Task: estimate the HSE06 hybrid DFT result for the (001) surface of SrAg2Te2 (space group C2/c) (6.8 Å film).
Answer: surface energy 0.14 J/m²

Task: estimate the HSE06 hybrid DFT result for Mg₄Rh₃Cu (100) (space group I4/mmm) (8.7 Å film).
Answer: work function 4.05 eV

Q: What does DFT (PBEsol) give for Mg₂HfPt₃ (space group P3̄m1)?
A: The density of states within about 0.4 eV of the Fermi level is 0.474 states/eV per atom, the elastic constant C11 is 221.8 GPa, the elastic constant C12 is 124.3 GPa, the elastic constant C13 is 94.38 GPa, the elastic constant C33 is 251.5 GPa and the elastic constant C44 is 17.75 GPa.

Task: estimate the HISS result for V₄W₃Cr (space group P4/mmm).
Answer: density of states within about 0.4 eV of the Fermi level 0.767 states/eV per atom

Q: What does DFT (PBEsol) give for a Sb dopant on a W site in WAlO₄ (space group C2/m) (1 in 6) (remark: doubtful)?
A: The substitution energy is 2.93 eV.

Task: estimate the r2SCAN+rVV10 result for the neutral C vacancy in RbLaSiC₄N₈ (space group I4̄) (30-atom cell).
Answer: net spin moment of the cell 2 μB and largest spin moment on one atom 0.652 μB

Task: estimate the vdW-DF-C09 result for LiNbIrAl (110) (space group F4̄3m) (8.6 Å film).
Answer: work function 3.32 eV

Q: What does HSE06 hybrid DFT give for the neutral In vacancy in Rh₆In₃B₂Sn₂ (space group P6̄2m) (26-atom cell)?
A: The density of states within about 0.4 eV of the Fermi level is 0.297 states/eV per atom.

Task: estimate the LDA+SOC result for the (001) surface of FePt2 (space group I4/mmm) (5.7 Å film).
Answer: magnetic moment 1.19 μB per atom

Task: estimate the DFT (PBEsol) result for a (001)-oriented slab of Pb₈Te (about 10 Å thick, with Sn for the outermost Pb).
Answer: mean distance to the nearest neighbour 3.187 Å, height between the outermost atoms 7.497 Å and distance from a replaced site to the nearest atom of the rest of the film 3.175 Å

Task: estimate the v2-sregTM result for a neutral P antisite on the As site in Al₄N₂PAs (space group R3m) (32-atom cell).
Answer: density of states within about 0.4 eV of the Fermi level 0.081 states/eV per atom

Task: estimate the DFT (PBEsol) result for a (101̄1)-oriented slab of Fe₄Ni (about 8 Å thick ({733} on the underlying cubic axes), with Mn for the outermost Fe).
Answer: density of states within about 0.2 eV of the Fermi level 1.069 states/eV per atom, spin polarisation near the Fermi level -35.57 % and largest spin moment on one atom 3.386 μB

Q: What does r2SCAN meta-GGA give for ferric arsenate (FeAsO₄) (space group Pmn2₁) (remark: not the ground state)?
A: The volume is 11.1 Å³ per atom.
Experiment gives FeAsO4 (P21/c) a volume of 12.36 Å³/atom (diffraction).

Q: What does DFT (PBEsol) give for UAg₂Tl₂Se₄ (010) (space group C2/m) (4.2 Å film)?
A: The surface energy is 0.46 J/m².

Task: estimate the HSE06 hybrid DFT result for shortite Na₂Ca₂C₃O₉.
Answer: lattice constant a 4.954 Å, lattice constant b 11.04 Å and lattice constant c 7.147 Å
Experiment gives it a = 4.972, b = 11.068, c = 7.127 Å (293 K, diffraction, on the paper's own axes).

Task: estimate the HSE06 hybrid DFT result for a neutral interstitial Li atom in Sn₂Ge₃ (space group C2/m) (30-atom cell, Ge-rich) (remark: doubtful: it includes the strain energy of another functional's geometry).
Answer: formation energy 0.20 eV

Q: What does r2SCAN+D4 give for CdZn₃Se₂Te₂ (space group R3m)?
A: The electron effective mass is 0.12 electron masses.

Task: estimate the DFT-LDA result for the neutral O vacancy (next to 1 Ge, 1 Hf and 1 Sn) in HfSnGe₂O₈ (space group C2/m) (36-atom cell, from the pure elements) (remark: doubtful: it includes the strain energy of another functional's geometry).
Answer: formation energy 4.74 eV

Task: estimate the r2SCAN+SOC result for SrRh₂SiGe (110) (space group P4/nmm) (8.5 Å film).
Answer: work function 3.66 eV

Q: What does HSE06 hybrid DFT give for Hf₂ZrCrN₄ (space group Pmmm)?
A: The longitudinal speed of sound in a polycrystal is 6.817 km/s, the transverse speed of sound in a polycrystal is 4.088 km/s and the elastic Debye temperature is 602.3 K.

Task: estimate the DFT (PBEsol) result for Cu₈Sn (001) (space group I4/mmm) (3.7 Å film).
Answer: density of states within about 0.2 eV of the Fermi level 0.363 states/eV per atom

Task: estimate the r2SCAN meta-GGA result for Cd substituting for Ga (next to 1 Se and 3 Te) in Ga2SeTe2 (space group Cm) (1 in 12).
Answer: lattice constant a 13.79 Å, lattice constant b 4.007 Å, lattice constant c 5.999 Å, mean distance from the doped site to its 4 nearest neighbours 2.749 Å and change in volume per atom 0.753 %

Task: estimate the optB88-vdW result for Nb₄GaGe (101) (space group P4/mcc) (8.0 Å film) (remark: doubtful: it includes the strain energy of another functional's geometry).
Answer: surface energy 2.13 J/m²

Q: What does r2SCAN+SOC give for a neutral Sc self-interstitial in Sc₂Se (space group P3̄m1) (27-atom cell) (remark: doubtful: a label or description may not fit the structure that was computed)?
A: The density of states within about 0.4 eV of the Fermi level is 0.928 states/eV per atom.

Task: estimate the DFT (PBEsol) result for CuAgHPS₄ (space group P1) (remark: doubtful: two programs disagree under PBEsol).
Answer: electron effective mass 0.34 electron masses

Task: estimate the r2SCAN meta-GGA result for La₂YB₆ (space group R3̄m).
Answer: calculated band gap 0.00 eV

Q: What does PET-MAD-S 1.6 (machine-learned potential) give for La3V2N6 (space group I4/mmm)?
A: The formation energy is -1.56 eV per atom.

Task: estimate the DFT (PBEsol) result for MgMn₂F₆ (0001) (space group R3̄) (10.1 Å film).
Answer: surface energy 0.13 J/m²

Task: estimate the vdW-DF3-opt1 result for La₂ZnPtO₆ (space group R3̄).
Answer: electron effective mass 1.27 electron masses

Q: What does r2SCAN+rVV10 give for a neutral Co antisite on the Ir site (site 1 of 3) in Mo₂Ir₃Co₃ (space group Pm) (32-atom cell, from the pure elements) (remark: doubtful: it includes the strain energy of another functional's geometry)?
A: The formation energy is 0.88 eV.

Task: estimate the r2SCAN+rVV10 result for Ca₂PbSnO₆ (010) (space group P2₁/c) (11.6 Å film).
Answer: electron affinity 5.14 eV

Task: estimate the HSE06 hybrid DFT result for Hf₂TiGa₂ (100) (space group P4/mbm) (10.4 Å film).
Answer: magnetic moment 0.49 μB per atom